Simulation summary

| formula | symmetry | case | method | remark | result | experiment |
|---|---|---|---|---|---|---|
| Ti$_2$Pt$_2$AlP | #160 | Ir$_{\mathrm{Pt}}$ (next to 1 Al, 3 P and 4 Ti), sublattice concentration 1/8 | PET-OMat-S (machine-learned potential) | - | substitution energy 0.02 eV | - |
| CdCl2 | R-3m | sheet, 3 layers | rVV10 | - | cleavage energy E$_{cl}$ 0.27 J/m2 | - |
| ordered Hf$_{0.5}$Ti$_{0.5}$GeSi | #5 | - | r²SCAN | - | a-axis lattice constant 5.021 Å; lattice parameter b 8.608 Å; unit-cell edge length c 5.074 Å; crystal density 7.451 g/cm³; mean nearest-neighbour distance 2.624 Å; mean bond length at the Hf site for 10-fold coordination 2.792 Å | - |
| LiCl | #186 | (11$\bar{2}$0) face, 13.7-Å-thick slab | PBE | - | surface energy σ 0.20 J/m2 | - |
| WIrO4 | Cmmm | - | PBEsol | - | formation energy -1.43 eV atom⁻¹ | - |
| Na$_5$ReO$_6$ | #12 | V$_{\mathrm{Na}}^{0}$ (site 2 of 3), 36-atom supercell | PBE | - | total spin moment m$_s$ of the cell 1 μB; max. atomic spin moment m$_s$ 0.336 μB | - |
| Au2Ag | Immm | (010) surface, 10.2 Å film | PBEsol | - | E$_{vac}$ − E$_F$ 4.82 eV | - |
| TaNbN | #156 | - | MACE-MPA-0 (machine-learned potential) | without LO-TO splitting | highest-frequency Γ mode without LO–TO splitting 529 cm⁻¹ | - |
| ordered GaTe$_{0.25}$Se$_{0.25}$S$_{0.5}$ | - | ultrathin sheet | LDA | doubtful | IP 5.67 eV | - |
| RbNiFeAs$_2$ | #119 | (100) face, 7.6-Å-thick slab | LDA | doubtful | calculated E$_g$ 0.00 eV | - |
| Zr$_2$AlC MAX phase | #194 | (11$\bar{2}$0) face, 8.2-Å-thick slab | PBE | - | E$_{vac}$ − E$_F$ 2.39 eV | - |
| NiCu6 | C2/m | - | SevenNet-l3i5 (machine-learned potential) | - | atomic volume 11.6 Å³/atom | - |
| Pb2Si4C3Ge3 | Cm | - | PBEsol | - | formation energy 0.40 eV atom⁻¹ | - |
| ThCr2Si2-type BaCo$_2$As$_2$ | - | Zn$_{\mathrm{Co}}$, with 25% zinc | PBE | - | a-axis lattice constant 4.033 Å; unit-cell edge length c 12.68 Å; mean dopant-site bond length (CN = 4) 2.487 Å; change in average atomic volume 3.852 % | - |
| Si$_5$C | #44 | (100) face, 5.3-Å-thick slab | WC | - | E$_{vac}$ − E$_F$ 5.01 eV | - |
| GaSc$_2$N$_3$ | #156 | Ga$_{\mathrm{Sc}}^{0}$ (site 2 of 4), 36-atom host supercell, chemical potentials taken from the elemental phases | MACE-MPA-0 (machine-learned potential) | - | energy of formation 2.71 eV | - |
| ordered PbTe$_{0.5}$S$_{0.5}$ | #123 | - | PBE | - | atomic volume 31.6 Å³/atom | - |
| ordered WS$_{1.5}$Se$_{0.5}$ | #156 | Sb$_{\mathrm{Se}}$ (site 1 of 2), sublattice concentration 1/6 | r2SCAN+D3(BJ) | - | a-axis lattice constant 3.199 Å; unit-cell edge length c 25.34 Å; mean dopant-site bond length (CN = 3) 2.786 Å; change in average atomic volume 0.799 % | - |
| ordered Cd$_{0.5}$Zn$_{0.5}$O | #8 | (010) face, 3.4-Å-thick slab | PBE | - | mean nearest-neighbour distance 1.926 Å; film thickness (nucleus to nucleus) 3.176 Å; minimum interatomic distance 1.849 Å | - |
| CuSn$_4$ | #68 | (110) face, 11.1-Å-thick slab | revPBE | - | E$_{vac}$ − E$_F$ 3.93 eV | - |
| Cs2AgInCl6 double perovskite | Fm-3m | - | PBEsol | - | calculated E$_g$ 0.79 eV | - |
| baddeleyite-type TaNO | - | (001) face, 5.2-Å-thick slab | PBE | - | mean nearest-neighbour distance 1.921 Å; film thickness (nucleus to nucleus) 4.532 Å; minimum interatomic distance 1.902 Å | - |
| Mg$_2$AsCl | #160 | (11$\bar{2}$0) face, 10.9-Å-thick slab | SCAN | - | calculated E$_g$ 1.16 eV | - |
| wurtzite ZnS | - | (10$\bar{1}$0) face, 9.8-Å-thick slab | PET-OMAD-S+D3(BJ) (machine-learned potential) | - | surface energy σ 0.74 J/m2 | - |
| ordered Mg$_{0.5}$Zn$_{0.5}$O | #156 | V$_{\mathrm{O}}^{0}$ (next to 4 Mg), 32-atom supercell | PBEsol | - | avg. 1NN radial relaxation around the defect (+ outward, − inward) 0.014 Å; largest displacement magnitude among host-lattice atoms 0.037 Å | - |
| beta-Si$_3$N$_4$ | #176 | (0001) face, 5.8-Å-thick slab | RPBE+D3 | - | calculated E$_g$ (direct) 2.353 eV | bulk Si3N4 (Fd-3m): band gap = 5.05 eV |
| ordered Hf$_{0.5}$Zr$_{0.5}$V$_2$H$_4$ | #82 | - | PET-OMat-S (machine-learned potential) | - | atomic volume 8.3 Å³/atom | - |
| pyrite-type CdS$_2$ | #205 | Se$_{\mathrm{S}}$, sublattice concentration 1/16 | PBEsol | - | substitution energy 0.17 eV | - |
| Fe | #225 | (001) face, 3.4-Å-thick slab | vdW-DF-cx | doubtful | surface energy σ 3.19 J/m2 | Fe (Im-3m): mean surface energy = 2.1 J/m² (generally measured just below the melting point) |
| NiSi | #59 | - | PBE | - | density of states within about 0.2 eV of the Fermi energy 0.274 states/eV per atom; average Fermi velocity 5.780 10⁵ m/s | - |
| α-CuInSe$_2$ | - | - | PBEsol | - | atomic volume 24.1 Å³/atom | volume = 24.24 Å³/atom (diffraction) |
| Heusler MnCo$_2$Si | - | (110) face, 5.9-Å-thick slab | PBEsol | - | E$_{vac}$ − E$_F$ 4.83 eV | - |